1. Ru2CoAl3 (P4/nmm), (100) face, 10.4 Å film: PBEsol mean NN distance 2.508 Å, geometric slab thickness excluding atomic radii 8.329 Å, closest atom–atom distance 2.449 Å
2. RbBa2TaO5 (Immm), (100) face, 8.1 Å film: HSE03 calculated smallest valence-to-conduction band gap at the same k-point 3.226 eV
3. BaIrGaO6 (P312), (11-20) face, 7.8 Å film: HSE06 calculated smallest valence-to-conduction band gap at the same k-point 1.077 eV
4. FePt4 (I4/m), (110) face, 13.0 Å film: r2SCAN average DOS within approximately ±0.2 eV of the Fermi level 0.917 states/eV per atom, electron spin polarization in an energy window around EF -29.92 %, maximum atom-resolved spin moment 3.511 Bohr magnetons
5. Cu2MnSiS4 (Pmn21): MS-PBEl maximum atom-resolved spin moment 4.343 Bohr magnetons [lab value: ordered moment 4.1 μB (for Mn, give or take 0.1, at 2 K, by neutron diffraction, on a powder)]
6. Fe4Pt2Pd2Ni (C2/m): HSE06 net magnetization 1.68 μ_B/atom
7. Pb4SnS4Te (R3m), (11-20) face, 6.3 Å film: rSCAN (remark: doubtful: the cells may differ in a second way, such as a distortion that only some of them made, so their differences needn't come from the stated change) electron affinity (EA) 3.92 eV
8. ZrTiZn4 (F-43m), neutral Zr vacancy, 24-atom cell: r2SCAN (remark: doubtful) total spin moment ms of the cell 8.341 Bohr magnetons
9. NbRhAl2, (110) film, about 8 Å thick (on the ordered crystal's own axes): BLYP vacuum work function 3.74 eV
10. Hf2ZrTiS8 (Pm), sheet, 2 layers: HSE06+D3 calculated smallest valence-to-conduction band gap at the same k-point 1.506 eV
11. Ni4Zn (I4/m), (110) face, 3.9 Å film: MACE-MPA-0 (machine-learned potential) surface energy γ 2.43 J m-2
12. ordered In0.5Al0.5S (I4/mcm): PBEsol lowest q = 0 optical phonon frequency ν_opt (minus sign if imaginary) 48.33 cm^-1
13. TaAs2 (tantalum diarsenide) (C2/m), (010) face, 6.7 Å film: PET-MAD-S 1.6 (machine-learned potential) surface energy γ 1.76 J m-2
14. KLiRhF6 (P312), neutral interstitial H, 27-atom cell: r2SCAN+rVV10 calculated widest gap in the density of states around EF 2.063 eV, calculated gap between the highest occupied and lowest unoccupied levels 0.000 eV
15. BaNi2Ga2 (I4/mmm), (100) surface, 6.2 Å film: HSE06 average DOS within approximately ±0.2 eV of the Fermi level 0.555 states/eV per atom
16. Mn4Co3Ni (I4/mmm), (100) face, 10.0 Å film: r2SCAN+rVV10 vacuum work function 4.45 eV
17. Sr2IrO3 (Immm): SevenNet-0 (machine-learned potential) (remark: without LO-TO splitting) highest optical phonon frequency at Γ 541 cm^-1
18. Hf2ZrSnSe8 (P2/m), P-on-Se substitution (site 2 of 4), 1 in 16: rVV10 unit-cell parameter a 6.665 Å, b lattice parameter 3.803 Å, c 12.29 Å, average distance from the impurity site to the 3 nearest atoms 2.643 Å, volumetric strain based on volume per atom -1.330 %
19. InGa3AsSb3 (R3m): r2SCAN+D3(BJ)-ATM average volume per atom 28.5 Å3/atom
20. ZrTiMnRu (F-43m): MACE-MPA-0 (machine-learned potential) average volume per atom 15.7 Å3/atom
21. Ga2Te3Se2 (C2/m): PET-OMAD-S+D3(BJ) (machine-learned potential) VRH shear modulus G 21.56 GPa, Young's modulus E in the Hill approximation 52.82 GPa, highest Γ-point phonon frequency of the simulation cell 275.6 cm^-1, Voigt-Reuss-Hill Poisson ratio ν_VRH 0.225
22. ordered MoSe1.5Te0.5 (P-6m2): HSE06+D3(BJ) calculated widest gap in the density of states around EF 0.955 eV, calculated gap between the highest occupied and lowest unoccupied levels 0.955 eV [lab value: MoSe1.5Te0.5 (alloy, P63/mmc): optical gap 1.42 eV (1 layer, photoluminescence peak)]
23. Au7Zn (Fm-3m), Al-on-Zn substitution, 1 in 4: LDA (remark: doubtful: it includes the strain energy of another functional's geometry) substitution energy E_sub -0.56 eV
24. In2GaAsSb2 (I-4m2), (100) face, 11.0 Å film: mBEEF electron affinity (EA) 4.26 eV
25. WB2 (tungsten diboride) (R-3m): PBEsol average DOS within approximately ±0.2 eV of the Fermi level 0.297 states/eV per atom
26. Ti2Ni2GeSi (Pmc21): PBEsol calculated band gap Eg 0.00 eV
27. Li7TaO6 (R3), Fe-on-Li substitution (site 1 of 3), 1 in 28: r2SCAN unit-cell parameter a 5.509 Å, c 14.68 Å, average distance from the impurity site to the 3 nearest atoms 2.183 Å, volumetric strain based on volume per atom 0.467 %
28. GaAl7As8 (Amm2), Hg substituting for Al (site 4 of 4), 1 in 21: r2SCAN (remark: doubtful) substitution energy E_sub 2.30 eV
29. YScIn6 (P4/mmm), Cd-on-In substitution (next to 8 In and 4 Y), 1 in 24: r2SCAN average DOS within approximately ±0.4 eV of the Fermi level 0.405 states/eV per atom
30. InAlO3 (R3c): PBEsol+D3(BJ) (remark: doubtful: it includes the strain energy of another functional's geometry) heat of formation -2.40 eV atom⁻¹
31. LaCu3Ga4 (P4/mmm): rev-vdW-DF2 average DOS within approximately ±0.4 eV of the Fermi level 0.442 states/eV per atom
32. TiRhAs (P-62m), (10-10) face, 16.7 Å film: PBEsol surface energy γ 2.17 J m-2